Simulation summary

We ran HSE06 on GaAuBi2 in R3m, rhombohedral (under an applied pressure of 1.5 GPa) and found that its cell volume per atom is 31 A^3/atom. When SrSnO3 (strontium stannate) in Cmcm, orthorhombic is calculated with rigid-ion Morse (force field), the cell volume per atom is 13 A^3/atom. As measured, SrSnO3 (Pnma) has a volume of 13.07 Å³/atom (diffraction). When CaMgPd2O6 in Amm2, orthorhombic is calculated with PBEsol, the cell volume per atom is 10 A^3/atom. We ran HISS on Sr2CoZnO2Se2 in P3m1, trigonal (remark: not the ground state) and found that its cell volume per atom is 21 A^3/atom. When MgScZnSn in F-43m is calculated with r2SCAN+rVV10, the cell volume per atom is 20 A^3/atom. We ran WC on ordered Mg0.5Cd0.25Hg0.25Te in P3m1, trigonal and found that its cell volume per atom is 35 A^3/atom. When ordered ZnSe0.5Te0.5 in P3m1, trigonal (under an applied pressure of 0.5 GPa) is calculated with PET-MAD-S 1.6 (machine-learned potential), the cell volume per atom is 25 A^3/atom. When wurtzite cadmium oxide (+1.5% (10-10) biaxial strain) is calculated with HSE06, the cell volume per atom is 16 A^3/atom. Measurements on unstrained CdO (Fm-3m) find a volume of 12.94 Å³/atom (diffraction). We ran PET-OMAD-S+D3(BJ) (machine-learned potential) on AgCu2PS4 in I-42m and found that its cell volume per atom is 17 A^3/atom. When Heusler TaNi2Al is calculated with WC, the cell volume per atom is 13 A^3/atom. When LuCuO2 in P63/mmc, hexagonal is calculated with r2SCAN, the cell volume per atom is 14 A^3/atom. We ran HSE06 on Mo3Rh2Co in P-6m2, hexagonal (remark: doubtful) and found that its cell volume per atom is 14 A^3/atom. We ran vdW-DF3-opt2 on TaV in P4/nmm, tetragonal (superlattice period 4 + 4) and found that its cell volume per atom is 16 A^3/atom. When Zr2WNi in P4/mmm, tetragonal is calculated with MS0, the cell volume per atom is 17 A^3/atom. We ran HSE06 on MoSe2 (molybdenum diselenide) in P42/mnm, tetragonal and found that its cell volume per atom is 21 A^3/atom. When CsBi2F7 in Cmmm (at 7.5 GPa) is calculated with AM05, the cell volume per atom is 18 A^3/atom.